DFT results

Task: estimate the r2SCAN meta-GGA result for tetragonal dysprosium disulfide in #129 (remark: metallic, and in good metals electrons carry most of the heat).
Answer: K/μ 2.04, longitudinal sound velocity 5.08 km s⁻¹, shear wave velocity 2.77 km s⁻¹, average speed of sound 3.09 km s⁻¹, Debye temperature 341 K and minimum lattice contribution to the thermal conductivity 0.81 W/(m·K)

Task: estimate the r2SCAN meta-GGA result for Rb2Al2O(PO4)2 in P-1.
Answer: K/μ 1.48, longitudinal sound velocity 4.28 km s⁻¹, shear wave velocity 2.55 km s⁻¹, average speed of sound 2.83 km s⁻¹, Debye temperature 338 K and minimum lattice contribution to the thermal conductivity 0.84 W/(m·K)

Q: What does r2SCAN meta-GGA give for orthorhombic Sc4SnS2 in #63 (remark: metallic, and in good metals electrons carry most of the heat)?
A: The K/μ is 1.97, the longitudinal sound velocity is 5.97 km s⁻¹, the shear wave velocity is 3.29 km s⁻¹, the average speed of sound is 3.67 km s⁻¹, the Debye temperature is 399 K and the minimum lattice contribution to the thermal conductivity is 0.93 W/(m·K).

Task: estimate the r²SCAN+U result for triclinic Bi2MnInO6 in #1.
Answer: K/μ 1.99, longitudinal sound velocity 4.26 km s⁻¹, shear wave velocity 2.34 km s⁻¹, average speed of sound 2.60 km s⁻¹, Debye temperature 324 K and minimum lattice contribution to the thermal conductivity 0.87 W/(m·K)

Q: What does r2SCAN meta-GGA give for orthorhombic PtAu6In in #38 (remark: metallic, and in good metals electrons carry most of the heat)?
A: The K/μ is 6.30, the longitudinal sound velocity is 3.24 km s⁻¹, the shear wave velocity is 1.17 km s⁻¹, the average speed of sound is 1.33 km s⁻¹, the Debye temperature is 153 K and the minimum lattice contribution to the thermal conductivity is 0.46 W/(m·K).

Task: estimate the r2SCAN meta-GGA result for tetragonal Ca2MgPd3Si4 in #115 (remark: metallic, and in good metals electrons carry most of the heat).
Answer: K/μ 2.89, longitudinal sound velocity 5.41 km s⁻¹, shear wave velocity 2.63 km s⁻¹, average speed of sound 2.96 km s⁻¹, Debye temperature 336 K and minimum lattice contribution to the thermal conductivity 0.86 W/(m·K)

Task: estimate the r2SCAN meta-GGA result for cubic LaAu3 in #225 (remark: metallic, and in good metals electrons carry most of the heat).
Answer: K/μ 33.9, longitudinal sound velocity 2.64 km s⁻¹, shear wave velocity 0.44 km s⁻¹, average speed of sound 0.51 km s⁻¹, Debye temperature 54 K and minimum lattice contribution to the thermal conductivity 0.25 W/(m·K)

Task: estimate the r2SCAN meta-GGA result for Mg2FePd9 in P4/mmm (remark: metallic, and in good metals electrons carry most of the heat).
Answer: K/μ 3.22, longitudinal sound velocity 4.70 km s⁻¹, shear wave velocity 2.20 km s⁻¹, average speed of sound 2.48 km s⁻¹, Debye temperature 300 K and minimum lattice contribution to the thermal conductivity 0.84 W/(m·K)

Task: estimate the r²SCAN+U result for Ca2MnWO6 in P21/c.
Answer: K/μ 2.08, longitudinal sound velocity 6.45 km s⁻¹, shear wave velocity 3.49 km s⁻¹, average speed of sound 3.89 km s⁻¹, Debye temperature 506 K and minimum lattice contribution to the thermal conductivity 1.4 W/(m·K)

Q: What does r²SCAN+U give for orthorhombic CuCoGaO4 in #74?
A: The K/μ is 2.53, the longitudinal sound velocity is 7.00 km s⁻¹, the shear wave velocity is 3.56 km s⁻¹, the average speed of sound is 3.99 km s⁻¹, the Debye temperature is 547 K and the minimum lattice contribution to the thermal conductivity is 1.7 W/(m·K).

Task: estimate the r2SCAN meta-GGA result for MgAg4Bi in F-43m (remark: metallic, and in good metals electrons carry most of the heat).
Answer: K/μ 3.58, longitudinal sound velocity 3.45 km s⁻¹, shear wave velocity 1.56 km s⁻¹, average speed of sound 1.76 km s⁻¹, Debye temperature 191 K and minimum lattice contribution to the thermal conductivity 0.49 W/(m·K)

Task: estimate the r2SCAN meta-GGA result for SnO2 in Pbcn.
Answer: K/μ 2.03, longitudinal sound velocity 6.83 km s⁻¹, shear wave velocity 3.72 km s⁻¹, average speed of sound 4.15 km s⁻¹, Debye temperature 540 K and minimum lattice contribution to the thermal conductivity 1.5 W/(m·K)
In experiments on SnO2 (P42/mnm), the longitudinal speed of sound is 7.05 km/s and the mean speed of sound is 4.252 km/s (single crystal, Voigt-Reuss-Hill average of ultrasonic elastic constants). In experiments on SnO2 (rutile, P42/mnm), the transverse speed of sound is 3.818 km/s (298 K, Hill average from single-crystal constants, ultrasonic pulse) and the Debye temperature is 554.8 K (298 K, from elastic constants, Hill average of measured single-crystal constants).